Benchmark for 1T-LiTiS2

Lattice constant c
- lab: 6.195 Å
- lab: 6.18 Å (filled CdI2 type)
- calculated, DFT-PBEsol: 6.154 Å
- calculated, DFT (LDA): 6.066 Å

Volume
- lab: 16.03 Å³/atom (diffraction)
- calculated, SevenNet-0 (machine-learned potential): 15.96 Å³/atom
- calculated, DFT (LDA): 14.73 Å³/atom
- calculated, DFT-PBEsol: 15.24 Å³/atom
- calculated, DFT-PBE: 15.89 Å³/atom
- calculated, SevenNet-l3i5 (machine-learned potential): 16.01 Å³/atom
- calculated, PET-OMat-S (machine-learned potential): 15.95 Å³/atom
- calculated, vdW-DF-cx: 15.73 Å³/atom

Lattice constant a
- lab: 3.455 Å
- lab: 3.459 Å (hexagonal layered, powder)
- lab: 3.435 Å (filled CdI2 type)
- calculated, DFT-PBEsol: 3.383 Å
- calculated, DFT (LDA): 3.349 Å